Calculated properties

Q: What does DFT (r2SCAN) give for orthorhombic AlGa2Sb3 (space group Cmc21, #36)?
A: The computed bandgap energy is 0.74 eV.

Task: estimate the hybrid DFT (HSE06) result for CaRhN (space group P42/mmc).
Answer: computed bandgap energy 0.00 eV

Q: What does DFT (r2SCAN) give for tetragonal Zn2HgCdSe4 (space group I-4, #82)?
A: The computed bandgap energy is 0.87 eV.

Task: estimate the evGW@r2SCAN result for tetragonal MgSe (magnesium selenide) (space group P42/mnm, #136) (under biaxial strain of +0.8% in the (100) plane).
Answer: computed bandgap energy 4.86 eV
As measured, unstrained MgSe (zincblende, F-43m) has a band gap of 4.0 eV.

Q: What does SCAN+rVV10 give for SrPtH2 (space group R-3m)?
A: The computed bandgap energy is 1.52 eV.

Q: What does HLE16 give for orthorhombic Ga2InSb3 (space group Pmm2, #25)?
A: The computed bandgap energy is 0.00 eV.

Q: What does hybrid DFT (HSE06) give for Ga3Pt2 (space group P-3m1)?
A: The computed bandgap energy is 0.00 eV.

Q: What does hybrid DFT (HSE06) give for zincblende boron monophosphide ([110] axis strained uniaxially by +2%)?
A: The computed bandgap energy is 1.74 eV.
When unstrained BP (zincblende, F-43m) is measured, the band gap is 2.1 eV (300 K).

Q: What does GW (G0W0@r2SCAN) give for SbBiTeSe2 (space group Cm)?
A: The computed bandgap energy is 0.85 eV.
Experiment gives SbBiTeSe2 (alloy, R-3m) a band gap of 0.16 eV (300 K, onset of infrared transmittance).

Task: estimate the hybrid DFT (HSE06) result for Y2AlInBr8 (space group P-1) (on the lattice of Y2AlInI8).
Answer: computed bandgap energy 3.09 eV

Task: estimate the DFT (r2SCAN) result for cubic spinel Ge2SiN4 (under biaxial strain of +3% in the (111) plane).
Answer: computed bandgap energy 1.78 eV

Q: What does ωB97X give for Mg2Cd2HgTe5 (space group Imm2) (-1.6% biaxial strain in the (100) plane) (remark: doubtful: the k-mesh, or the interpolation on it, may be too coarse)?
A: The computed bandgap energy is 6.08 eV.

Task: estimate the hybrid DFT (HSE06) result for Cs4BaSr3Bi4 (space group I-42m).
Answer: computed bandgap energy 1.18 eV

Q: What does OFR2 give for hexagonal MnCo4Fe (space group P6/mmm, #191) (remark: doubtful)?
A: The computed bandgap energy is 0.00 eV.

Task: estimate the DFT-PBEsol result for rhombohedral Al7As3Sb4 (space group R3m, #160).
Answer: computed bandgap energy 0.44 eV

Q: What does DD-r2SCANH give for Ag3CuCl4 (space group I-42m) (+1.2% biaxial strain in the (100) plane)?
A: The computed bandgap energy is 3.10 eV.

Q: What does DD-RSH-CAM give for monoclinic CaO2 (calcium dioxide) (space group C2/c, #15) (+3% [010] uniaxial strain, lateral dimensions fixed)?
A: The computed bandgap energy is 7.89 eV.

Q: What does hybrid DFT (HSE06) give for trigonal WSTe (space group P-3m1, #164) (lattice parameters set to HfSTe values)?
A: The computed bandgap energy is 0.00 eV.

Task: estimate the hybrid DFT (HSE06) result for rhombohedral CsOsF6 (caesium hexafluoroosmate(V)) (space group R-3m, #166).
Answer: computed bandgap energy 3.71 eV

Task: estimate the HISS result for tetragonal GaKSe2 (space group I4/mcm, #140) (lattice parameters set to KGaPo2 values).
Answer: computed bandgap energy 2.59 eV

Task: estimate the hybrid DFT (HSE06) result for orthorhombic BaSiN2 (space group Cmce, #64).
Answer: computed bandgap energy 4.15 eV
When it is measured, the optical gap is 4.1 eV (roughly, at an unstated temperature).

Q: What does r2SCAN+D3(BJ)-ATM give for monoclinic Y2CaS3O (space group Cm, #8)?
A: The computed bandgap energy is 2.85 eV.

Q: What does GLLB-SC give for Sc2GaN3 (space group I4/mmm) (at 9 GPa)?
A: The computed bandgap energy is 1.83 eV.

Task: estimate the hybrid DFT (HSE06) result for CaTiIr2Ge (space group I-4m2).
Answer: computed bandgap energy 0.00 eV

Q: What does TPSS give for Li2PbSnS2Se2 (space group C2)?
A: The computed bandgap energy is 1.83 eV.

Task: estimate the HSE12s result for tetragonal SnAlAgS4 (space group I-4, #82).
Answer: computed bandgap energy 2.90 eV

Q: What does LAK give for orthorhombic LiAuCa (space group Imm2, #44) (lattice parameters set to CaAuAg values)?
A: The computed bandgap energy is 0.00 eV.
Measurements on unstrained LiAuCa (Pnma) find a band gap of 0 eV (metallic, no gap).

Task: estimate the DFT (LDA) result for Sr2AuO2Br (space group R-3m) (on the lattice of Sr2AuO2Cl).
Answer: computed bandgap energy 2.40 eV

Q: What does hybrid DFT (HSE06) give for tetragonal Sn3ZnRu4La2 (space group P-4m2, #115) (lattice parameters set to La2Ru4ZnGe3 values)?
A: The computed bandgap energy is 0.00 eV.

Q: What does DD-PBE0 give for monoclinic GaFrS2 (space group C2/c, #15)?
A: The computed bandgap energy is 4.96 eV.

Q: What does hybrid DFT (HSE06) give for orthorhombic Y2MgO4 (space group Imma, #74)?
A: The computed bandgap energy is 5.21 eV.

Task: estimate the HSE12s+SOC result for In3Al2As3Sb2 (space group R3m) (+3% biaxial strain in the (10-10) plane, other dimensions held).
Answer: computed bandgap energy 0.00 eV